Calculated properties

In (indium metal) (Im-3m, No. 229), started as I4/mmm; PET-MAD-S 1.6 (machine-learned potential); elastic stiffness c11: 28.27 GPa; elastic stiffness c12: 37.73 GPa; elastic stiffness c44: 3.82 GPa; E − E_bcc: 0.00 meV per atom
La2MoN2O2 (P-6m2, No. 187); MACE-MPA-0 (machine-learned potential); elastic stiffness c11: 188.9 GPa; elastic stiffness c12: 162.4 GPa; elastic stiffness c13: 61.85 GPa; elastic stiffness c33: 250.4 GPa; elastic stiffness c44: -633.5 GPa
AlIn3NSb3 (R3m, No. 160); DFT-PBEsol (remark: doubtful: the cell is unstable against strain in DFT); elastic stiffness c11: 76.97 GPa; elastic stiffness c12: 51.08 GPa; elastic stiffness c13: 34.34 GPa; elastic stiffness c33: 94.15 GPa; elastic stiffness c44: -13.08 GPa
PbSi2C2Sn (P3m1); PET-OMAD-S (machine-learned potential); elastic stiffness c11: 179.4 GPa; elastic stiffness c12: 59.75 GPa; elastic stiffness c13: 28.41 GPa; elastic stiffness c33: 113.3 GPa; elastic stiffness c44: -9.24 GPa
InAlTe3 (P6_3/mmc, No. 194); DFT-PBEsol; elastic stiffness c11: 53.51 GPa; elastic stiffness c12: 54.72 GPa; elastic stiffness c13: 26.48 GPa; elastic stiffness c33: 95.40 GPa; elastic stiffness c44: 18.29 GPa
LiAlO2 (lithium metaaluminate) (R-3m, No. 166); rigid-ion Morse (force field) (remark: doubtful: the cell is unstable against strain in DFT); elastic stiffness c11: 284.5 GPa; elastic stiffness c12: 104.9 GPa; elastic stiffness c13: 34.18 GPa; elastic stiffness c33: 567.5 GPa; elastic stiffness c44: -26.65 GPa
PbCdSeTe (P3m1, No. 156); MACE-MPA-0 (machine-learned potential); elastic stiffness c11: 36.39 GPa; elastic stiffness c12: 19.47 GPa; elastic stiffness c13: 19.58 GPa; elastic stiffness c33: 45.69 GPa; elastic stiffness c44: -0.07 GPa
FeSi (P213), on the lattice of RuSi; CHGNet 0.3.0 (machine-learned potential); elastic stiffness c11: 113.4 GPa; elastic stiffness c12: 121.8 GPa; elastic stiffness c44: 57.64 GPa; vs expt.: unstrained FeSi (P213): C11 346.3 GPa (single crystal, 6.5 K, ultrasonic pulse-echo), C12 112.9 GPa (single crystal, 292.8 K, ultrasonic pulse-echo), C44 125.2 GPa (single crystal, 300 K)
ScB2AlN4 (P-42m); SevenNet-l3i5+D3(BJ) (machine-learned potential); elastic stiffness c11: 301.1 GPa; elastic stiffness c12: 184.3 GPa; elastic stiffness c13: 167.9 GPa; elastic stiffness c33: 369.3 GPa; elastic stiffness c44: -10.95 GPa
PbTiN2 (P-6m2); SevenNet-l3i5 (machine-learned potential); elastic stiffness c11: 139.5 GPa; elastic stiffness c12: 226.9 GPa; elastic stiffness c13: 121.0 GPa; elastic stiffness c33: 298.5 GPa; elastic stiffness c44: 32.08 GPa
MgIrSb2 (R3m, No. 160); PET-OMat-S (machine-learned potential); elastic stiffness c11: 29.46 GPa; elastic stiffness c12: 106.7 GPa; elastic stiffness c13: 45.09 GPa; elastic stiffness c33: 51.16 GPa; elastic stiffness c44: -48.73 GPa
rock-salt ZrN (Fm-3m); DFT-PBE (remark: doubtful); elastic stiffness c11: 529.0 GPa; Poisson's ratio (Voigt–Reuss–Hill average): 0.254; polycrystalline longitudinal sound velocity: 7.878 km/s; vs expt.: C11 471 GPa (rock salt), Poisson's ratio 0.25
GeTi (Pm-3m, No. 221); PET-OMAD-S (machine-learned potential) (remark: doubtful: the cell is unstable against strain in DFT); elastic stiffness c11: -3.76 GPa; elastic stiffness c12: 175.9 GPa; elastic stiffness c44: -69.15 GPa
Au2CuSn (P-6m2, No. 187); PET-OMat-S (machine-learned potential) (remark: doubtful: it relaxed to a cell whose proportions differ from the given one's by over 8%); elastic stiffness c11: 75.28 GPa; elastic stiffness c12: 80.55 GPa; elastic stiffness c13: 80.07 GPa; elastic stiffness c33: 102.3 GPa; elastic stiffness c44: 34.32 GPa
AlCu (Pm-3m); EAM (force field) (remark: doubtful: the cell is unstable against strain in DFT); elastic stiffness c11: 53.44 GPa; elastic stiffness c12: 78.81 GPa; elastic stiffness c44: 46.54 GPa
Ag2Li2OI2 (I4/mmm); SevenNet-0 (machine-learned potential); elastic stiffness c11: 62.07 GPa; elastic stiffness c12: 21.49 GPa; elastic stiffness c13: 15.76 GPa; elastic stiffness c33: 31.35 GPa; elastic stiffness c44: -3.53 GPa
ordered Na0.5Li0.5O (P3m1, No. 156); SevenNet-l3i5 (machine-learned potential); elastic stiffness c11: 89.86 GPa; elastic stiffness c12: 118.9 GPa; elastic stiffness c13: 21.59 GPa; elastic stiffness c33: 84.03 GPa; elastic stiffness c44: 18.43 GPa
YTlTe2 (I4/mcm, No. 140); DFT-PBEsol (remark: doubtful: the cell is unstable against strain in DFT); elastic stiffness c11: 33.86 GPa; elastic stiffness c12: 7.12 GPa; elastic stiffness c13: 13.80 GPa; elastic stiffness c33: 71.19 GPa; elastic stiffness c44: -40.55 GPa
HfGeO4 (hafnium germanate) (P-4m2, No. 115); MACE-MPA-0 (machine-learned potential) (remark: doubtful: the cell is unstable against strain in DFT); elastic stiffness c11: 271.6 GPa; elastic stiffness c12: 268.9 GPa; elastic stiffness c13: 64.06 GPa; elastic stiffness c33: 162.6 GPa; elastic stiffness c44: -293.3 GPa
PbHgSeTe (R3m, No. 160); PET-OMat-S (machine-learned potential); elastic stiffness c11: 36.89 GPa; elastic stiffness c12: 27.92 GPa; elastic stiffness c13: 26.60 GPa; elastic stiffness c33: 36.14 GPa; elastic stiffness c44: -0.86 GPa
CdPbSSe (R3m, No. 160); PET-OMat-S+D3(BJ) (machine-learned potential); elastic stiffness c11: 49.10 GPa; elastic stiffness c12: 37.02 GPa; elastic stiffness c13: 30.63 GPa; elastic stiffness c33: 63.60 GPa; elastic stiffness c44: -21.85 GPa
bcc nickel; DFT-PBE (remark: doubtful: the cell is unstable against strain in DFT); elastic stiffness c11: 133.1 GPa; elastic stiffness c12: 212.2 GPa; elastic stiffness c44: 148.1 GPa
InN (indium(III) nitride) (Fm-3m, No. 225), on the lattice of PrN; MACE-MPA-0 (machine-learned potential); elastic stiffness c11: -38.26 GPa; elastic stiffness c12: 18.79 GPa; elastic stiffness c44: 66.44 GPa
CdHgSTe (P3m1); PET-OMat-S+D3(BJ) (machine-learned potential); elastic stiffness c11: 59.33 GPa; elastic stiffness c12: 43.02 GPa; elastic stiffness c13: 33.65 GPa; elastic stiffness c33: 81.98 GPa; elastic stiffness c44: 0.42 GPa